Computed values

formula; symmetry; case; functional; remark; result; observed
WTiS2Te2; P-6m2; neutral W vacancy, 24-atom cell; PBE+D3(BJ); -; largest single-site spin moment (m_max) 0.056 Bohr magnetons; -
ferrous metasilicate (FeSiO₃); C2/c, monoclinic; -; r²SCAN+rVV10; -; largest single-site spin moment (m_max) 3.437 Bohr magnetons; -
tungsten dinitride (WN₂); Fd3̄m, cubic; C_N center, 1-in-16 replacement; GGA-PBE; -; largest single-site spin moment (m_max) 0.243 Bohr magnetons; -
thortveitite-type manganese(II) pyrophosphate; -; -; GGA-PBEsol; not the ground state; largest single-site spin moment (m_max) 4.107 Bohr magnetons; -
KMgP; Cmme; neutral H interstitial, under -4.5% of biaxial strain in the (110) plane (on the ordered crystal's own axes), 24-atom cell; AM05; -; largest single-site spin moment (m_max) 0.214 Bohr magnetons; -
potassium dithioferrate (KFeS₂); C2/c, monoclinic; -; GGA-PBEsol; -; largest single-site spin moment (m_max) 2.660 Bohr magnetons; ordered moment 2.43 μB (for Fe, moment 13 deg from chain axis)
Ba₂ZrMnO₆; P4/mmm, tetragonal; -; HSE; not the ground state; largest single-site spin moment (m_max) 2.712 Bohr magnetons; -
LiCoF4; P21/c; (010) surface, 4.8 Å film; HSE; not the ground state; largest single-site spin moment (m_max) 3.057 Bohr magnetons; -
rutile magnesium fluoride; -; V_Mg⁰ center, 24-atom supercell; r²SCAN+rVV10; doubtful: the cell, or its vacuum, may be too small for this result; largest single-site spin moment (m_max) 0.446 Bohr magnetons; -
rhombohedral BaTiO3; R3m; neutral Ti vacancy, 35-atom cell; PBEsol+U; -; largest single-site spin moment (m_max) 0.235 Bohr magnetons; -
NaMnF4; P21/c; (001) surface, 11.2 Å film; PBEsol+U; -; largest single-site spin moment (m_max) 3.787 Bohr magnetons; -
Hf₂TiVO₈; P1̄, triclinic; -; GGA-PBEsol; -; "largest single-site spin moment (m_max) 0.748 Bohr magnetons; mixing enthalpy with respect to C2/m Ti₃VO₈ and C2/m Hf₃VO₈ 4.420 meV per atom"; -
monoclinic GaAlO3; C2/m; Zn substituting for Ga, 1 in 6; GGA-PBEsol; -; largest single-site spin moment (m_max) 0.129 Bohr magnetons; -
chromium tantalate (CrTaO₄); I4₁md, tetragonal; -; r²SCAN+rVV10; -; largest single-site spin moment (m_max) 2.415 Bohr magnetons; -
CoC₂N₂S₂; C2/m, monoclinic; -; r²SCAN+rVV10; -; largest single-site spin moment (m_max) 2.277 Bohr magnetons; ordered moment 3.018 μB (for Co, 1.5 K, powder neutron diffraction)
MnSbS3; R-3; -; HSE03; -; largest single-site spin moment (m_max) 3.553 Bohr magnetons; -